At the an optimally tuned hybrid with spin-orbit coupling level, zinc-blende indium phosphide (F-43m) shows a theoretical band gap of 1.32 eV. Measurements on it find a band gap of 1.3 eV (p-type). At the HSE06 level, monoclinic rubidium palladium bromide RbPd2Br5 (C2/c) shows a theoretical band gap of 1.61 eV. At the DD-r²SCANH with spin-orbit coupling level, LuBiWO6 (Cc) shows a theoretical band gap of 4.46 eV. At the HSE06+D3 level, Mg5ZnBi3Sb (P3m1) shows a theoretical band gap of 0.09 eV. According to r2SCAN, trigonal HfMoS2Te2 (P3m1) has a theoretical band gap of 0.00 eV. According to HSE06, orthorhombic SrP2O6 (strontium metaphosphate) (Fdd2) has a theoretical band gap of 7.37 eV. As measured, SrP2O6 (amorphous) has an optical gap of 6.8 eV (VUV transmission edge). At the HSE06 level, cubic zinc iridium telluride ZnIr2Te4 (Fd-3m) shows a theoretical band gap of 1.08 eV. At the HSE06 level, monoclinic LiLaSiO4 (lithium lanthanum orthosilicate) (Cc) shows a theoretical band gap of 6.99 eV. At the r2SCAN level, cubic KPd3 intermetallic (Pm-3m) shows a theoretical band gap of 0.00 eV. At the r2SCAN level, tetragonal copper zinc aluminum telluride CuZn2AlTe4 (I-4) shows a theoretical band gap of 1.53 eV. According to r2SCAN, hexagonal iridium beryllium boride Ir3BeB2 (P6_3/mmc) has a theoretical band gap of 0.00 eV. According to HSE06, tetragonal LiNbO3 (lithium niobate) (I4/m) has a theoretical band gap of 5.76 eV. In experiments on LiNbO3 (ferroelectric, congruent, R3c), the optical gap is 3.94 eV (UV-VIS absorption). According to r²SCAN+D4, NH4PCl4 (C2/m) has a theoretical band gap of 4.41 eV. At the DD-r²SCANH with spin-orbit coupling level, cubic F6GeNaRb (F-43m) shows a theoretical band gap of 13.17 eV. At the r2SCAN level, La2Cu6Zn11 (R-3m) shows a theoretical band gap of 0.00 eV. According to r2SCAN, monoclinic lithium calcium gallium nitride LiCaGaN2 (P2_1/c) has a theoretical band gap of 2.80 eV.